Calculated properties

Formula; Space group; Case; Method; Remark; Result; observed
monoclinic Ni3Ga4; C2/m; (001) surface, 4.6 Å thick film; GGA-PBE; -; "mean distance to the nearest neighbour 2.398 Å; distance between the film's outermost nuclei 3.131 Å; shortest distance between two atoms 2.370 Å"; -
ilmenite TiFeO3; -; (10-11) surface, 8.3 Å thick film; HSEsol; -; calculated band gap 1.8 eV; -
tetragonal Zn5Se4Te; I-4m2; -; Stillinger-Weber (force field); -; volume 24 Å³/atom; -
HfZrCN; R3m; (11-20) surface, 6.5 Å film; PET-OMAD-S (machine-learned potential); -; surface energy 3.2 J/m2; -
monoclinic Bi3SbS2Te4; Cm; -; PET-OMat-S (machine-learned potential); doubtful: it relaxed to a cell whose proportions differ from the given one's by over 8%; lowest optical phonon at the zone centre (negative if imaginary) 29.78 cm⁻¹; -
h-MgO; P63/mmc; (10-10) surface, 18.1 Å thick film; LAK; -; electron affinity 1.9 eV; MgO (Fm-3m): electron affinity 0.85 eV
Ba2ZnCdO2Se2; Pm; -; GGA-PBE; -; mean electron effective mass 0.29 m_e; -
ThGe2; Cmcm; (001) surface, 4.0 Å film; GGA-PBEsol; -; surface energy 1.1 J/m2; -
tetragonal Y2Sc2InN5; I4/mmm; C on the N site (C_N) (next to 5 Sc and 1 Y), with 20% carbon; GGA-PBE; doubtful; "net spin moment of the cell 0.437 μB; largest spin moment on one atom 0.145 μB"; -
α-Si3N4; -; -; PBE0; -; "calculated widest gap near the Fermi level 6.891 eV; calculated gap between filled and empty levels 6.891 eV"; optical gap 5.6 eV (powder, diffuse reflectance edge)
monoclinic SnSSe; C2/m; atomically thin sheet, 1 monolayer; r2SCAN+D3(BJ); -; ionization energy 6.4 eV; -
FeCoMnNi; P4mm; (110) surface, 6.1 Å film; GGA-PBE; -; "density of states within about 0.2 eV of the Fermi level 0.753 states/eV per atom; spin polarisation near the Fermi level -37.77 %; largest spin moment on one atom 3.569 μB"; -